According to DFT (r2SCAN), Pb3Si13 (R3m) (+1.5% uniaxial strain along [0001]) has a volume per atom of 23.5 Å³/atom.
According to DFT (r2SCAN), CaCu5-type lanthanum pentanickel (#191) has an electronic density of states near the Fermi level (within about 0.2 eV) of 0.687 states/eV per atom, a spin polarisation near the Fermi level of -55.63 % and a maximum local spin moment of 0.425 μ_B.
At the DFT (r2SCAN) level, trigonal Cu4Ge2Pd5Sb (#156) (remark: doubtful: it includes the strain energy of another functional's geometry) shows a formation energy of -0.21 eV/atom.
At the hybrid DFT (HSE06) level, NbW4 (I4/m) shows a volume per atom of 16.1 Å³/atom.
At the HSE06+D3(BJ) level, monoclinic C6H4Br2O2S (#7) shows a theoretical minimum vertical band gap of 4.203 eV and a hole effective mass (harmonic mean over directions) of 4.306 m0.
At the vdW-DF2 level, trigonal CdCrI6Tl (#149) shows an electron band mass of 0.73 m0.
According to hybrid DFT (HSE06), CaPb2Te3 (Immm) (-1% uniaxial strain along [010]) has a theoretical minimum vertical band gap of 1.868 eV.
According to DFT-PBEsol, La2Pt3Zn3 (Amm2) has a volume per atom of 19.6 Å³/atom.
At the hybrid DFT (HSE06) level, spinel cadmium gallate (#227) (at 4 GPa) shows a polycrystalline Poisson's ratio ν (Hill average) of 0.359, a polycrystalline longitudinal elastic wave velocity vl of 6.452 km/s, a polycrystalline transverse sound velocity of 3.026 km/s and a ΘD (elastic) of 452.6 K.
According to r2SCAN+D4, rock-salt magnesium sulfide has a volume per atom of 17.4 Å³/atom. In the lab, it shows a volume of 17.61 Å³/atom (diffraction).
According to DFT (r2SCAN), LaZrNbO6 (P-31c) has a single-crystal elastic constant C33 of 147.4 GPa, a single-crystal elastic constant C44 of 54.51 GPa, a polycrystalline Poisson's ratio ν (Hill average) of 0.324, a polycrystalline longitudinal elastic wave velocity vl of 6.322 km/s, a polycrystalline transverse sound velocity of 3.224 km/s and a ΘD (elastic) of 442.0 K.
At the DFT (r2SCAN) level, tetragonal CMn2NiZn (#123) (spins parallel) shows a net spin moment of 1.32 μ_B/atom.
At the DFT-PBEsol level, hexagonal AsGaHNa (#186) shows an imaginary refractive index (193 nm) of 2.340.
At the DFT-PBEsol level, tetragonal Br2HIn (#140) shows a bulk modulus of 17 GPa.
At the DFT-PBEsol level, hexagonal AgAuK2S2 (#187) (P-6m2 order with 50% unlike pairs) shows a volume per atom of 24.3 Å³/atom.
At the MACE-MPA-0 (machine-learned potential) level, tetragonal NiTi8 (#139) shows a wavenumber of the lowest-lying optical phonon at the Brillouin zone centre (negative if imaginary) of -80.73 1/cm.
According to PET-MAD-S 1.6 (machine-learned potential), Sr2LiAuP2 (Pmm2) has a Hill shear modulus of 34.35 GPa, a VRH Young's modulus of 84.64 GPa, a polycrystalline Poisson's ratio ν (Hill average) of 0.232, a polycrystalline longitudinal elastic wave velocity vl of 4.297 km/s, a polycrystalline transverse sound velocity of 2.538 km/s and a ΘD (elastic) of 294.8 K.
According to DFT (LDA), tetragonal Al6NiPtRh4 (#123) (remark: doubtful: it includes the strain energy of another functional's geometry) has a formation energy of -1.01 eV/atom.
According to hybrid DFT (HSE06), 3R-CCuNS (+1.6% uniaxial strain along [11-20]) has an average strain perpendicular to the loading direction of -0.394 %.
According to rev-vdW-DF2, rhombohedral ordered GaSe0.5S0.5 (#160) (+2% biaxial strain in the (0001) plane) has a volume per atom of 23.9 Å³/atom.
According to PBEsol+DMFT, monoclinic CoGe2Ir (#4) has a largest paramagnetic-state d-shell local moment at long times of 0.139 μ_B, a largest unscreened (instantaneous) d-shell local moment of 1.367 μ_B and a quasiparticle mass renormalisation of 1.267.
According to DFT-PBEsol, Ga2Al5N4Bi3 (R3m) has a formation energy of -0.48 eV/atom.
According to DFT-PBEsol, SnSeO5 (C2/c) has a theoretical minimum vertical band gap of 1.829 eV.
At the DFT (r2SCAN) level, orthorhombic Ba2PdRhSn4 (#38) (-3% biaxial strain in the (100) plane) shows a unit cell dimension a of 8.016 Å, a b lattice parameter of 4.277 Å, a unit-cell edge length c of 12.39 Å, a theoretical density of 7.495 g/cm³, a mean nearest-neighbor separation of 2.913 Å and a shortest Pd nearest-neighbour distance of 2.772 Å.
According to WC, orthorhombic BiISr2 (#74) (remark: doubtful: it includes the strain energy of another functional's geometry) has a formation energy of -1.46 eV/atom.
At the DFT (r2SCAN) level, γ-lead tetragermanate shows a unit cell dimension a of 7.359 Å, a b lattice parameter of 11.50 Å, a unit-cell edge length c of 4.650 Å, a theoretical density of 5.971 g/cm³, a mean nearest-neighbor separation of 1.807 Å and a cell angle beta (conventional cell) of 114.9 °. Experiment gives PbGe4O9 (C2) a = 7.328, b = 11.447 Å (diffraction structure determination, on the paper's own axes). Experiment gives PbGe4O9 (otjisumeite) a density of 5.77 g/cm³ (single crystal, calculated from X-ray cell).
At the rVV10 level, triclinic C24H18NPS (#2) shows a volume per atom of 10.2 Å³/atom. In experiments on C24H18NPS (P-1), the volume is 10.67 Å³/atom (293 K, diffraction).
At the rVV10 level, FeNb2S6 (Cm) (-1.6% uniaxial strain along [010]) (remark: doubtful) shows an electron band mass of 1.08 m0.
At the WC level, Ag2CuS2 (P21/c) (at 16 GPa) shows a theoretical band gap of 0.00 eV.
According to r2SCAN+D3(BJ), monoclinic ordered WReS3.5Te0.5 (#6) has an electronic density of states near the Fermi level (within about 0.4 eV) of 0.444 states/eV per atom, a Hill shear modulus of 32.77 GPa, a VRH Young's modulus of 80.27 GPa and a polycrystalline Poisson's ratio ν (Hill average) of 0.225.
At the MS-PBEl level, triclinic C10H12As2 (#2) (remark: doubtful) shows a hole effective mass (harmonic mean over directions) of 4.042 m0.
At the HSE06+D3(BJ) level, triclinic C6H8Cl6Cu2N4 (#2) (-1.6% biaxial strain in the (001) plane) (remark: not the ground state) shows a maximum local spin moment of 0.639 μ_B.